First-principles data

[LDA] Ga3AsSb2 (#156), +3.6% uniaxial strain along [1-100], other dimensions held: computed bandgap = 0.00 eV
[PBE+D3(BJ)] KAgBr2 (#164): computed bandgap = 2.29 eV
[HSE06] Janus SnSSe (P3m1): computed bandgap = 1.47 eV [measured: SnSSe (alloy, P-3m1): band gap 1.59 eV (nanostructure, diffuse reflectance)]
[MS2] CsTlAs2F12 (#2): computed bandgap = 5.05 eV
[HSE06@PBE] GaB5As6 (#25): computed bandgap = 1.09 eV
[PBE0@PBE] HfSeS (#164): computed bandgap = 1.55 eV
[PBEsol] ordered SnSi1.5Ge0.5P4 (#6): computed bandgap = 0.00 eV
[PBE] cubic lanthanum scandium oxide: computed bandgap = 2.82 eV [measured: LaScO3 (Pnma): band gap 6.0 eV (onset of optical conductivity)]
[r2SCAN+D3(BJ)-ATM] ordered Mg0.125Cd0.125Zn0.75O (#8), -0.5% biaxial strain in the (001) plane: computed bandgap = 1.33 eV
[HSE06] SrHfO3 (strontium hafnium oxide) (#74): computed bandgap = 5.50 eV [measured: SrHfO3 (cubic perovskite, Pm-3m): band gap 6.1 eV]
[HSE06@PBE] Ca2Mg2OF6 (#59), -2% biaxial strain in the (001) plane: computed bandgap = 6.61 eV
[LAK] CaSn3Se2S2 (#123): computed bandgap = 0.00 eV
[PBEsol] CdY2S4 thiospinel: computed bandgap = 0.98 eV
[PBEsol] Na2PdC2 (#164), -1% biaxial strain in the (0001) plane: computed bandgap = 0.72 eV [measured: unstrained Na2PdC2 (P-3m1): smallest direct gap 2.09 eV (powder, diffuse reflectance)]
[HSE03] Sr2TiSnO6 (P4/mmm): computed bandgap = 3.20 eV
[HSE06@PBE] CdSn3O4, atomically thin sheet, on the lattice of MgSn3O4: computed bandgap = 2.11 eV